Calculated properties

tetragonal BaFe2S4 (I4/m) (-1% strain applied along the [001] axis) was studied in DFT (LDA) (remark: doubtful: the average over energy may be far from the value at the Fermi level itself, and can even change the other way), where its mean density of states in a window of roughly ±0.2 eV centred on EF equals 0.607 states/eV per atom.

Within DFT (r2SCAN), monoclinic In6AlN2As5 (Cm) is found to have a volume of 23.3 Å³/atom.

Within LAK, ZrTi3Si2Ge2 (Pm) (remark: doubtful: it includes the strain energy of another functional's geometry) is found to have a formation energy per atom of -0.66 eV per atom.

An atomically thin sheet of HfSe2 was studied in DFT-PBE, where its formation energy per atom equals -1.35 eV per atom.

Within Stillinger-Weber (force field), trigonal Cd2Zn2S3Se (P3m1) (+3% biaxial strain parallel to (0001), zero out-of-plane strain) (remark: without LO-TO splitting) is found to have an ω_max(Γ) of 418 cm⁻¹.

monoclinic SnSSe (C2/m) (+2% strain applied along the [010] axis) was studied in PBE+D3(BJ), where its maximum first-shell Se–neighbour separation r_max equals 2.718 Å and its average Poisson strain equals -0.636 %.

Within DFT-PBE, hexagonal Sr2TlAsI2 (P-6m2) (+2.25% biaxial strain parallel to (0001), zero out-of-plane strain) is found to have a minimum optical phonon frequency ω_min at the Γ point (imaginary modes negative) of 27.82 cm⁻¹.

Within DFT-PBEsol, trigonal InGaSb2 (P3m1) is found to have a volume of 31.6 Å³/atom.

Within DFT (r2SCAN), monoclinic Cs2AlGaS4 (C2) ((001) in-plane biaxial strain of +1.2%) is found to have an electron band mass of 0.39 mₑ.

tetragonal Ca5Ge3H (I4/mcm) (sheared by +2.25% between the [100] and [001] axes) was studied in PBE+D3(BJ) (remark: doubtful), where its mean density of states in a window of roughly ±0.4 eV centred on EF equals 0.423 states/eV per atom.

trigonal CdZn7S6Te2 (P3m1) was studied in HSE06@PBE, where its calculated band gap equals 0.99 eV.

Within DFT-PBEsol, tetragonal ZrSiGe2 (P-4m2) (remark: without LO-TO splitting) is found to have an ω_max(Γ) of 325 cm⁻¹.

Within DFT-PBE, cubic MgZnAl4O8 (F-43m) (+2.25% biaxial strain parallel to (001), zero out-of-plane strain) is found to have an electron band mass of 0.33 mₑ.

Within MACE-MPA-0 (machine-learned potential), Ta2AuMg (Pmmm) is found to have a formation energy per atom of 0.13 eV per atom.

B-Ta2O5 was studied in SevenNet-0 (machine-learned potential), where its volume equals 12.4 Å³/atom. As measured, Ta2O5 (Pmmm) has a volume of 12.73 Å³/atom (diffraction).

hexagonal WN (P6_3mc) (sheared by +1.5% between the [0001] and [1-100] axes) was studied in DFT-PBE, where its mean density of states in a window of roughly ±0.2 eV centred on EF equals 0.689 states/eV per atom and its mean carrier speed at the Fermi energy equals 3.876 10⁵ m/s.

orthorhombic SrSnO3 (Pnma) (+1% uniaxial strain along [010]) was studied in DFT-PBE, where its maximum first-shell Sr–neighbour separation r_max equals 2.887 Å and its average Poisson strain equals -0.278 %.

Within DFT-PBEsol, tetragonal Hf2ZrNbO8 (P-4m2) ((110) in-plane biaxial strain of -0.5%) is found to have a unit-cell parameter a of 3.552 Å, a cell length c of 10.14 Å, a crystal density of 8.687 g cm⁻³, an average nearest-neighbor distance of 2.058 Å, a distance from oxygen to the closest atom in its first coordination shell of 2.040 Å and a maximum first-shell O–neighbour separation r_max of 2.589 Å.

cubic CsSnCl3 (Pm-3m) was studied in PET-MAD-S 1.6+D3(BJ) (machine-learned potential), where its volume equals 33.9 Å³/atom. Measurements on it find a volume of 33.35 Å³/atom (diffraction).

SiC (Cm) was studied in GFN1-xTB (tight binding), where its mean density of states in a window of roughly ±0.2 eV centred on EF equals 0.263 states/eV per atom.

Within DFT (r2SCAN), orthorhombic SiSe2 (Ibam) is found to have a calculated smallest direct gap of 2.097 eV.

Within DFT-PBEsol, tetragonal Ba3SrZr2Nb2O12 (I4mm) (-0.5% strain applied along the [001] axis) is found to have a volume of 13.9 Å³/atom.

Within DFT-PBEsol, monoclinic SbIn (C2/m) is found to have a mean density of states in a window of roughly ±0.2 eV centred on EF of 0.513 states/eV per atom, a free-carrier plasma energy averaged over all directions of 9.090 eV and a directionally averaged resistivity–mean free path product of 7.816 10⁻¹⁶ Ω m².

Hg5S3Se2 (Cm) was studied in Stillinger-Weber (force field), where its minimum optical phonon frequency ω_min at the Γ point (imaginary modes negative) equals 50.82 cm⁻¹.

cubic LaAlO3 (Pm-3m) was studied in PET-OMat-S (machine-learned potential) (remark: without LO-TO splitting), where its ω_max(Γ) equals 645 cm⁻¹.

trigonal Nb5ZrN6 (P-3m1) (lattice parameters set to Hf5ZrN6 values) was studied in DFT-PBE, where its average nearest-neighbor distance equals 2.264 Å and its Nb-site bond length averaged over the 6 nearest neighbours equals 2.265 Å.

Within rev-vdW-DF2, hexagonal WMoS4 (P-6m2) (under uniaxial strain of +1.5% in the [0001] direction, other dimensions fixed) (remark: without LO-TO splitting) is found to have an ω_max(Γ) of 459 cm⁻¹.

Within DFT (LDA), PbHgS2 (R3m) is found to have a hole conductivity effective mass (directional harmonic mean) of 0.640 mₑ.

monoclinic HfZrSi8C10 (Cm) was studied in DFT-PBE, where its volume equals 11.5 Å³/atom.

monoclinic AlIn2GaN4 (Cm) (sheared by +1.5% between the [010] and [100] axes) was studied in GFN1-xTB (tight binding), where its energy difference ΔE with respect to the unstrained lattice equals 0.329 meV/atom and its τ_shear equals 0.478 GPa.

monoclinic CdHgZnTe3 (Cm) was studied in PW91 (remark: doubtful: it includes the strain energy of another functional's geometry), where its formation energy per atom equals -0.37 eV per atom.

hexagonal MnPtP (P-62m) was studied in rev-vdW-DF2 (remark: doubtful: it includes the strain energy of another functional's geometry), where its formation energy per atom equals -0.31 eV per atom.